DFT results

Crystal & Symmetry & System & Method & Result & measured \\
\hline
La$_2$PdCu$_3$As$_4$ & C222 & - & DFT (PBEsol) & density of states within about 0.4 eV of the Fermi level 0.307 states/eV per atom & - \\
Ga$_7$P$_4$AsSb$_2$ & Cm & $\mathrm{As_{Sb}}^{0}$ defect (site 2 of 2), 28-atom cell & HSE06 hybrid DFT & computed widest gap near the Fermi level 1.189 eV; computed gap between filled and empty levels 1.189 eV & - \\
MgPt$_2$Ga & P6$_3$/mmc & - & r2SCAN meta-GGA & lattice constant a 4.242 Å; lattice constant c 8.522 Å; density 12.11 g/cm³; mean distance to the nearest neighbour 2.623 Å; shortest distance between two atoms 2.559 Å & - \\
Hf$_2$WTiC$_4$ & R3m & $\mathrm{O_{C}}$ defect (next to 3 Hf and 3 W), 1 in 16 & r2SCAN meta-GGA & lattice constant a 3.185 Å; lattice constant c 31.01 Å; mean distance from the doped site to its 6 nearest neighbours 2.370 Å; change in volume per atom 0.380 % & - \\
Ga$_2$NAs & Pm & $\mathrm{Va_{Ga}}^{0}$ defect (site 3 of 6), 24-atom cell & r2SCAN+D3(BJ) & density of states within about 0.4 eV of the Fermi level 0.187 states/eV per atom & - \\
Cu2SnS3 & Imm2 & (010) surface, 11.4 Å film & SevenNet-l3i5 (machine-learned potential) & surface energy 0.2 J/m2 & - \\
BaSi$_2$ & P6/mmm & - & r2SCAN meta-GGA & volume 25 Å³/atom & volume = 26.87 Å³/atom (diffraction) \\
La$_2$ZnPtO$_6$ & P2$_1$/c & - & MACE-MPA-0+D3(BJ) (machine-learned potential) & shear modulus (Hill average) 46.39 GPa; Young's modulus (Hill average) 126.2 GPa; Poisson's ratio (Hill average) 0.360; longitudinal speed of sound in a polycrystal 5.072 km/s; transverse speed of sound in a polycrystal 2.373 km/s; elastic Debye temperature 340.2 K & - \\